Calculated properties

compound  symmetry  method  atomic volume [Å³ per atom]  experiment
NiSrAs2  Cmcm  DFT-PBEsol  19.4  -
LaCrCl2F4  I4/mmm  DFT-HSE06  23.0  -
MgB2S4  I4/m  DFT-PBEsol  16.8  -
BiAlTe3  P21/m  DFT-r2SCAN  38.1  -
Sn2W2TeS7  P1  r2SCAN+rVV10  22.1  -
GaAl5Sr  P4mm  DFT-r2SCAN  21.5  -
CrKTe2  R-3m  DFT-PBEsol  28.3  -
Sn2GeS6  C2/m  rev-vdW-DF2  21.9  -
GaAg3Au3  P63/m  DFT-PBEsol  16.6  -
Pt2Fe2Zr4Sb3As  C2  MACE-MPA-0 (machine-learned potential)  19.7  -
In3SbTe2  P-3m1  DFT-r2SCAN  29.4  -
Ba5SrTi4O14  Amm2  SevenNet-0 (machine-learned potential)  14.5  -
tetragonal TiSnO3  P4mm  DFT-r2SCAN  13.2  -
WScO4  Cmmm  DFT-PBEsol  11.5  -
PbSnO3  R-3  DFT-PBEsol  16.7  PbSnO3 (Fd-3m): volume 15.39 Å³/atom (diffraction)
Zn2Ca2S3O  Pmm2  WC  17.6  -